triclinic C4H5IN2O [P-1, triclinic], at 2 GPa by PBEsol+D3 -> mean electron mass 1.31 electron masses
PbHfO3 [R-3] by evGW0@r²SCAN -> computed smallest direct gap 5.010 eV [experimental value: PbHfO3 (perovskite, Pbam): band gap 3.4 eV (optical measurement)]
chalcopyrite CdSnAs2, -1% uniaxial strain along [100] by GGA-PBEsol -> volume 28.0 Å³ per atom
rhombohedral SnGe6Se3Te4 [R3m, rhombohedral] by optB88-vdW (remark: doubtful: it includes the strain energy of another functional's geometry) -> energy of formation -0.22 eV per atom
Ba3SiBr2 [Immm] by PET-MAD-S 1.6 (machine-learned potential) -> bulk modulus 23 GPa
tetragonal Pb4CdS3Se2 [I4/mmm, tetragonal], +1.2% uniaxial strain along [001] by HSE -> lattice constant a 4.261 Å, lattice constant c 29.99 Å, density 7.289 g/cm³, mean distance to the nearest neighbour 2.753 Å, shortest distance from Se to its first shell of neighbours 2.690 Å, longest distance from Se to its first shell of neighbours 3.403 Å
monoclinic Zn2Sb2O7 [C2/m, monoclinic] by HSE -> computed band gap 3.32 eV
cubic HfPdAgAl [P-43m, cubic] by MACE-MPA-0 (machine-learned potential) -> volume 17.3 Å³ per atom
CdHgS2 [Pna21], +1.5% biaxial strain in the (001) plane by HSE -> lattice constant a 7.349 Å, lattice constant b 8.479 Å, lattice constant c 6.720 Å, density 5.982 g/cm³, mean distance to the nearest neighbour 2.566 Å, shortest distance from Hg to its first shell of neighbours 2.576 Å
orthorhombic PtCo5Al6 [Cmmm, orthorhombic] by GGA-PBEsol -> net moment 0.12 μB per atom
Sn3Bi6Te11Se [Cm] by r²SCAN+rVV10 -> hole mass (harmonic mean over directions) 0.187 m_e
orthorhombic Mg3Y3Hg3TlIn2 [Imm2, orthorhombic] by r²SCAN -> density of states within about 0.4 eV of the Fermi level 0.307 states/eV per atom